Calculated properties

compound; space group; case; method; calculated energy gap [eV]; expt.
Mo1 Se1 Te1; -; two-dimensional structure; HSE06; 1.65; -
As1 Mn2 P1 S6; -; two-dimensional structure, under an in-plane biaxial strain of +6%; HSE06; 0.00; -
cristobalite-type BPO4; -; -0.5% axial strain in the [100] direction; PBE; 7.26; -
orthorhombic Ge1 O4 Sn1; Cmmm; +1% axial strain in the [001] direction; HSE06@PBE; 2.29; -
zinc-blende CdTe; F-43m; -; HSE06; 1.41; band gap 1.44 eV
trigonal S1 Se5 Sn2 Ti1; P3m1; +3% axial strain in the [11-20] direction; LDA; 0.00; -
orthorhombic Ge5 Sn1 V4; Imm2; at the lattice parameters of SnSi4Ge5; LDA; 0.00; -
greenockite (CdS); -; -; HSE06@PBE; 2.13; band gap 2.4 eV (greenockite)
cubic Mg3 Ru2; P4132; -1% (001) biaxial strain; PBE; 0.00; -
tetragonal Al8 Lu1 Re4; I4/mmm; at p = 4 GPa; PBE; 0.00; -
Li4NbO4; I4/m; -; LDA; 0.00; -
monoclinic Cl4 Zr1; P2/c; -; LDA; 3.44; -